DFT results

At the HSE06 level, a (010) slab of CaSn2Te3 in Immm (9.4 Å thin film) shows a computed E_g (direct) of 1.194 eV. At the r2SCAN+rVV10 level, a (100) slab of AsGaMg in C2 (14.8 Å thin film) shows a computed E_g (direct) of 0.350 eV. At the r2SCAN+D3(BJ) level, a 2D slab of Hf4Se8Te2Zr in Cm (2-layer stack) shows a computed E_g (direct) of 0.174 eV. According to HSE06, a (010) slab of HgMgS2 in Cm (4.1 Å thin film) has a computed E_g (direct) of 3.140 eV. At the HSE06 level, a (010) slab of AlN2Y in Pna2_1 (7.0 Å thin film) shows a computed E_g (direct) of 2.969 eV. At the HISS level, AlCa2NbO6 in P2_1/c shows a computed E_g (direct) of 6.037 eV. At the HSE06+D3 level, a 2D slab of H2LiN in C2/c (3-layer stack) shows a computed E_g (direct) of 4.097 eV and a hole effective mass m_h* harmonically averaged over directions of 0.975 m₀. According to GGA-PBEsol, a (110) slab of Bi2MgSr2 in Cmc2_1 (14.1 Å thin film) has a computed E_g (direct) of 0.452 eV. According to HSE06, a (001) slab of MoO6Si2 in C2/c (7.3 Å thin film) has a computed E_g (direct) of 1.084 eV. According to HISS, a (11-20) slab of AsOYZn in R-3m (9.8 Å thin film) has a computed E_g (direct) of 1.902 eV. Experimentally, bulk AsOYZn (P4/nmm) has a band gap of 1.9 eV (optical). According to HISS, a (001) slab of CdPb4S5 in I4/m (8.8 Å thin film) has a computed E_g (direct) of 2.124 eV. At the HSE06 level, Cd2MgSSe2 in Cmc2_1 shows a computed E_g (direct) of 2.404 eV. According to HISS, In5N2P3 in Cm has a computed E_g (direct) of 0.423 eV. According to HSE06, a (100) slab of AsB5P2Sb2 in C2 (15.3 Å thin film) has a computed E_g (direct) of 0.845 eV. According to r2SCAN+D3(BJ), a sheet of InGa2Te3 in C2/m (2 layers) has a computed E_g (direct) of 1.550 eV. At the HISS+SOC level, AsI5Pb4 in C2/m shows a computed E_g (direct) of 0.762 eV and a hole effective mass m_h* harmonically averaged over directions of 0.173 m₀.